{"compound": "full-Heusler AlFe2Nb(100) surface", "system": "terminated by a half layer of Fe, with NbAl beneath, from the bulk band edges", "method": "HSE06", "electron affinity (EA) [eV]": 3.04}
{"compound": "monoclinic Ba2O6RhSr(001) surface", "space_group": "C2/m, #12", "system": "terminated by a half layer of Sr, with O beneath, from the bulk band edges", "method": "r²SCAN", "electron affinity (EA) [eV]": 2.32}
{"compound": "Cu3PSe4", "space_group": "I-42m", "system": "(101) surface, ending in half a plane of Cu over Se and Cu, from the bulk band edges", "method": "HSE06", "electron affinity (EA) [eV]": 4.09}
{"compound": "monoclinic Ba2Nb6O21Te2(20-1) surface", "space_group": "C2/m, #12", "system": "terminated by a half layer of O, with O beneath, from the bulk band edges", "method": "r²SCAN", "electron affinity (EA) [eV]": 4.97}
{"compound": "monoclinic F6SnZr(001) surface", "space_group": "P2/c, #13", "system": "F-terminated, with F and F beneath, from the bulk band edges", "method": "r2SCAN+rVV10", "electron affinity (EA) [eV]": 3.68}
{"compound": "C12H16AgBF4N4O2", "space_group": "P-4", "system": "(001) surface, ending in 2 H over 2 H, 2 C, 2 H (out of H2N2), C2O, 2 H, 2 C, 2 N (out of H2N2), 2 F and AgB, from the bulk band edges", "method": "r2SCAN+rVV10", "electron affinity (EA) [eV]": -1.24}
{"compound": "rhombohedral KS2Sm(0001) surface", "space_group": "R-3m, #166", "system": "terminated by a half layer of K, with S beneath, from the bulk band edges", "method": "r2SCAN+rVV10", "remark": "4f levels left out", "electron affinity (EA) [eV]": -0.21}
{"compound": "trigonal MgO5Zn4(11-20) surface", "space_group": "P3m1, #156", "system": "MgO5Zn4-terminated, with MgO5Zn4 beneath, from the bulk band edges", "method": "HSE06", "electron affinity (EA) [eV]": 3.99, "measured": "Zn0.8Mg0.2O (P63mc): electron affinity 3.7 eV (film, UPS and UV-vis Tauc gap)"}
{"compound": "BaZrSi2O7", "space_group": "P21/c", "system": "(100) surface, ending in O over O and Si, from the bulk band edges", "method": "r²SCAN", "electron affinity (EA) [eV]": 1.81}
{"compound": "orthorhombic Ca3OSi(121) surface", "space_group": "Imma, #74", "system": "terminated by 2 Ca, with Ca beneath, from the bulk band edges", "method": "HSE06", "remark": "The ionisation energy lies outside the usual range, so it may be wrong", "electron affinity (EA) [eV]": 1.13}
{"compound": "cubic Bi13O20(100) surface", "space_group": "I23, #197", "system": "terminated by 2 O, with Bi2O2 beneath, from the bulk band edges", "method": "HSE06", "electron affinity (EA) [eV]": 3.77}
{"compound": "scheelite-type CaO4Se(112) surface", "system": "O-terminated, with O, O and O beneath, from the bulk band edges", "method": "HSE06", "electron affinity (EA) [eV]": 3.44}
{"compound": "monoclinic Na(CH4ON2)Cl·H2O(001) surface", "space_group": "C2, #5", "system": "H2Cl-terminated, with N beneath, from the bulk band edges", "method": "HSE06", "electron affinity (EA) [eV]": 0.89}
{"compound": "triclinic NiO3V(001) surface", "space_group": "P-1, #2", "system": "Ni-terminated, with 3 O beneath, from the bulk band edges", "method": "r2SCAN+U", "electron affinity (EA) [eV]": 3.29}
{"compound": "monoclinic Ag3F7Pd(110) surface", "space_group": "Cm, #8", "system": "F-terminated, with Ag, F and F beneath, from the bulk band edges", "method": "r²SCAN", "electron affinity (EA) [eV]": 5.70}
{"compound": "tetragonal Ag3O4P(112) surface", "space_group": "I-42m, #121", "system": "terminated by 3 O, with Ag3P beneath, from the bulk band edges", "method": "HSE06", "electron affinity (EA) [eV]": 5.26}
{"compound": "monoclinic NiS8V4(20-1) surface", "space_group": "C2/m, #12", "system": "Ni-terminated, with S, 2 S, S and V beneath, from the bulk band edges", "method": "r²SCAN", "electron affinity (EA) [eV]": 4.32}
{"compound": "tetragonal HfNi4Sb4Ti2(001) surface", "space_group": "I-42m, #121", "system": "terminated by a half layer of Ni, with HfSb2 beneath, from the bulk band edges", "method": "HSE06", "electron affinity (EA) [eV]": 3.88}
{"compound": "orthorhombic Pr2Se5U(110) surface", "space_group": "Pnma, #62", "system": "Se-terminated, with Se, Se, Se and 2 Pr beneath, from the bulk band edges", "method": "r2SCAN+rVV10", "remark": "4f levels left out", "electron affinity (EA) [eV]": 4.61}
{"compound": "monoclinic Ca2N3V(010) surface", "space_group": "C2/c, #15", "system": "terminated by 2 Ca, with 2 N beneath, from the bulk band edges", "method": "r²SCAN", "electron affinity (EA) [eV]": 0.79}
{"compound": "BiCoO(AsO4)", "space_group": "P-1", "system": "(010) surface, ending in half a plane of O over Co, from the bulk band edges", "method": "HSE06", "electron affinity (EA) [eV]": 3.19}
{"compound": "PdSiSe3", "space_group": "C2/m", "system": "(100) surface, ending in Se over Se and Pd, from the bulk band edges", "method": "HSE06", "electron affinity (EA) [eV]": 4.30}
{"compound": "monoclinic P4V(110) surface", "space_group": "C2/c, #15", "system": "terminated by a half layer of P, with P beneath, from the bulk band edges", "method": "r²SCAN", "electron affinity (EA) [eV]": 4.83}
{"compound": "rhombohedral CaSe2Sr(10-17) surface", "space_group": "R-3m, #166", "system": "terminated by a half layer of Ca, with Se beneath, from the bulk band edges", "method": "r2SCAN+rVV10", "electron affinity (EA) [eV]": 2.16}